Computed values

Compound, Symmetry, System, Functional, Remark, Result, measured
Na₄CaSb₂, #166, -, PET-OMAD-S (machine-learned potential), -, elastic modulus C44 13.33 GPa; polycrystalline Poisson's ratio ν (Hill average) 0.248; polycrystalline longitudinal elastic wave velocity vl 3.676 km s⁻¹; S-wave velocity of the polycrystalline material 2.128 km s⁻¹; Debye characteristic temperature from elastic data 231.7 K, -
CuAl2-type Fe₂B, -, -, HSEsol, -, DOS near EF (about ±0.4 eV) 0.311 states/eV per atom; near-EF spin polarization -22.46 %; largest on-site spin moment 2.825 Bohr magnetons, "ordered moment = 1.9 μB (tetragonal CuAl2-type, for Fe)"
ZnAg₃, #47, in the MgAg₃ lattice, LAK, -, DOS near EF (about ±0.2 eV) 0.281 states/eV per atom; ⟨vF⟩ 11.74 10⁵ m/s, -
Pt₃Se₆S₂, #1, -, MACE-MPA-0 (machine-learned potential), -, heat of formation -0.20 eV per atom, -
Ga₂AlPN₂, #44, -, optB88-vdW, doubtful: it includes the strain energy of another functional's geometry, heat of formation -0.66 eV per atom, -
KMg4As3, R-3m, -, HSE06 hybrid DFT, -, volume per atom 25.2 Å³/atom, -
Hf₂SnPtS₈, #12, -, MACE-MPA-0 (machine-learned potential), without LO-TO splitting, maximum zone-center phonon frequency (no LO-TO splitting) 323 cm-1, -
RbMgAsBr₆, #149, -, r2SCAN meta-GGA, -, heat of formation -1.34 eV per atom, -
RbFeO6Cl, P312, -, LDA+U, -, largest on-site spin moment 1.948 Bohr magnetons, -
BaHfAs₂O₈, #12, -, evGW@r2SCAN, -, calculated electronic band gap 7.77 eV, -
LiBaSeH, #129, -, mBEEF, -, volume per atom 23.7 Å³/atom, -
TiIrSb, F-43m, on the lattice of TiIrBi, r2SCAN meta-GGA, -, calculated Eg^dir 1.834 eV, "unstrained TiIrSb (F-43m): smallest direct gap = 2.4 eV (powder, diffuse reflectance)"
Ba₂Ga₂AlSi, #115, -, HSE06 hybrid DFT, -, calculated electronic band gap 0.00 eV, -
Sr₂CdO₃, #44, "under biaxial strain of +2.4% in the (001) plane, other dimensions fixed", HSE06 hybrid DFT, "doubtful: the cells may differ in a second way, such as a distortion that only some of them made, so their differences needn't come from the stated change", lowest zone-centre optic mode frequency (negative when imaginary) 85.78 cm-1, -
KCd₂InSe₄, #121, -, r2SCANh, -, calculated electronic band gap 1.62 eV, -
Y4PAsBiSb, P2/m, -, HSE06 hybrid DFT, -, Debye characteristic temperature from elastic data 302.8 K, -
MgHfRhGa, F-43m, -, DFT (PBEsol), -, bulk modulus B 130 GPa, -
YSc₄AlN₆, #164, -, r2SCAN meta-GGA, without LO-TO splitting, maximum zone-center phonon frequency (no LO-TO splitting) 688 cm-1, -
In₂Se, #12, -, DFT (PBEsol), -, DOS near EF (about ±0.2 eV) 0.227 states/eV per atom, -
CuTiSn, #186, -, DFT (PBEsol), -, ρph(300 K) in the ab plane 104.0 μΩ·cm; phonon-limited electrical resistivity ρc at 300 K 21.42 μΩ·cm; λ 0.257; electron mean free path λ (300 K) 5.704 nm, -
Ta₄Nb₂Mo₅W, #139, -, PET-OMat-S (machine-learned potential), -, S-wave velocity of the polycrystalline material 2.145 km s⁻¹; Debye characteristic temperature from elastic data 280.7 K, -
cubic AuCaBi, -, -, vdW-DF-cx, -, DOS near EF (about ±0.4 eV) 0.131 states/eV per atom, -
YScW10, C2/m, -, PET-MAD-S 1.6 (machine-learned potential), -, volume per atom 16.9 Å³/atom, -
Cu3Au-type TiIr₃, -, -, DFT (PBEsol), -, lowest zone-centre optic mode frequency (negative when imaginary) 133.3 cm-1, -